{"compound": "trigonal AgCu₂Pd₃", "space_group": "P3̄m1, No. 164", "method": "HSE06", "longitudinal wave speed c_L in a polycrystal [km/s]": 4.253, "shear sound speed (polycrystalline) [km/s]": 1.939, "Debye temperature from elastic wave velocities [K]": 266.6}
{"compound": "trigonal InCdRbBr₆", "space_group": "P312, No. 149", "method": "LDA", "remark": "doubtful", "harmonic average of the effective mass of holes over crystal directions [m₀]": 2.122}
{"compound": "YScV2O8", "space_group": "I-4", "method": "r2SCAN", "volume per atom [A^3/atom]": 11}
{"compound": "hexagonal Sn₂InNi₃", "space_group": "P6/mmm, No. 191", "system": "+1.5% biaxial strain in the (0001) plane", "method": "PBEsol", "electronic DOS in a window of about ±0.2 eV centered on the Fermi energy [states/eV per atom]": 0.370, "strain energy E_s [meV/atom]": 5.897, "avg. in-plane stress (+ = tension) [GPa]": 3.577}
{"compound": "rhombohedral Li₃Cs₃P₂", "space_group": "R3̄m, No. 166", "method": "PBEsol+D3", "enthalpy of formation [eV/atom]": -0.6}
{"compound": "Ca5B3O9F", "space_group": "Cm", "system": "-0.75% uniaxial strain along [010]", "method": "HSE06+BSE", "E_b (lowest direct exciton) [eV]": 0.847, "BSE refractive index at 589 nm": 1.752}
{"compound": "NbMoGe2Si2", "space_group": "Amm2", "method": "r2SCAN+SOC", "volume per atom [A^3/atom]": 15}
{"compound": "trigonal AlInScN₃", "space_group": "P3m1, No. 156", "system": "+1% biaxial strain in the (0001) plane", "method": "PBEsol on HSE06 bands with spin–orbit coupling", "electron mobility (directional average, 300 K) [cm²/Vs]": 164.7, "300 K electron mobility averaged within the strain plane [cm²/Vs]": 172.2, "μ_n (300 K, normal to strain plane) [cm²/Vs]": 149.7, "hole mobility μ_h at 300 K (averaged over directions) [cm²/Vs]": 84.76, "mean in-plane hole mobility at 300 K (plane of strain) [cm²/Vs]": 43.36, "hole mobility perpendicular to the strained plane at 300 K [cm²/Vs]": 167.6}
{"compound": "marcasite-type RuN₂", "method": "r2SCAN", "unit cell dimension a [Å]": 4.066, "cell length b [Å]": 4.887, "cell length c [Å]": 2.710, "density [g cm⁻³]": 7.960, "average nearest-neighbor distance ⟨d_NN⟩ [Å]": 1.574, "smallest first-neighbour distance of nitrogen [Å]": 1.331, "experimental value": "a = 4.073, b = 4.888, c = 2.707 Å (on the paper's own axes)"}
{"compound": "HfZrMoZn", "space_group": "P4mm", "method": "HSE06", "computed E_gap [eV]": 0.0}
{"compound": "monoclinic Mo₄SSe₅Te₂", "space_group": "Pm, No. 6", "method": "HSE06", "computed E_gap [eV]": 1.1}
{"compound": "cubic Ra₂NaO₆Br", "space_group": "Fm3̄m, No. 225", "method": "HSE06", "volume per atom [A^3/atom]": 15}